Ta<sub>3</sub>Te<sub>5</sub>Se [Cm, monoclinic]
functional: MACE-MPA-0 (machine-learned potential)
remark: doubtful: it includes the strain energy of another functional's geometry
energy of mixing from TaTe2 and TaSe2 in the C2/m structure: 4.123 meV/atom

TiMo<sub>3</sub>Se<sub>6</sub>Te<sub>2</sub> [Imm2, orthorhombic], substitutional P on the Se site (P<sub>Se</sub>) (next to 3 Mo), 1 in 12
functional: DFT-LDA
remark: doubtful: it includes the strain energy of another functional's geometry
substitution energy: 1.1 eV

BiIn3S6 [P21/m], (010) surface, 5.8 Å film
functional: HSE06 hybrid DFT
ionization energy: 6.1 eV

Ta<sub>2</sub>CSeTe [P3m1, trigonal]
functional: rev-vdW-DF2
density of states within about 0.2 eV of the Fermi level: 0.199 states/eV per atom

Nb<sub>5</sub>Pd<sub>4</sub>Au [P4/mmm, tetragonal], (110) slab, 5.9 Å film
functional: r2SCAN meta-GGA
mean distance to the nearest neighbour: 2.740 Å
distance between the film's outermost nuclei: 4.057 Å
shortest distance between two atoms: 2.699 Å

In<sub>7</sub>GaAsSb<sub>7</sub> [Cm, monoclinic], substitutional S on the Sb site (S<sub>Sb</sub>) (site 1 of 7), 1 in 21
functional: r2SCAN meta-GGA
remark: doubtful
substitution energy: -0.4 eV

CaCoNiGe<sub>2</sub> [I-4m2, tetragonal], (100) slab, 5.9 Å film
functional: DFT (PBEsol)
surface energy: 1.5 J/m2

Cu<sub>2</sub>In<sub>2</sub>Sb [C2/m, monoclinic], (100) slab, 17.2 Å film
functional: DFT (PBEsol)
work function: 4.1 eV

ScAgZn2 [F-43m]
functional: PET-OMat-S (machine-learned potential)
lowest optical phonon at the zone centre (negative if imaginary): 112.3 cm⁻¹

Fe2O3 [R-3c], P substituting for O, 1 in 24
functional: HSE06 hybrid DFT
largest spin moment on one atom: 4.131 μB

Sc2Ti2Ge2N [I4/mmm], (100) surface, 10.0 Å film
functional: r2SCAN+SOC
density of states within about 0.2 eV of the Fermi level: 0.825 states/eV per atom

L12 MnNi3 [Pm-3m]
functional: DFT (PBEsol)
elastic constant C44: 146.9 GPa
largest spin moment on one atom: 3.054 μB
Poisson's ratio (Hill average): 0.280
longitudinal speed of sound in a polycrystal: 6.181 km/s
transverse speed of sound in a polycrystal: 3.415 km/s
elastic Debye temperature: 513.2 K
expt.: ordered moment 3.2 μB (for Mn, ordered alloy)

1T-PtS2 [P-3m1]
functional: r2SCAN+rVV10
computed widest gap near the Fermi level: 0.856 eV
computed gap between filled and empty levels: 0.856 eV
expt.: band gap 0.7 eV (powder, quoted from Hulliger)

CaAgCuSi2, (100) film, about 8 Å thick, with Zn for the outermost Ag
functional: DFT (PBEsol)
density of states within about 0.2 eV of the Fermi level: 0.373 states/eV per atom

W<sub>3</sub>MoS<sub>5</sub>Te<sub>3</sub> [P3m1, trigonal], neutral vacancy on the Te sublattice (V<sub>Te</sub>) (site 1 of 3), 36-atom cell
functional: DFT-LDA
net spin moment of the cell: 0.002 μB
largest spin moment on one atom: 0.001 μB

Sn4S7O [R3]
functional: r2SCAN meta-GGA
computed band gap: 0.0 eV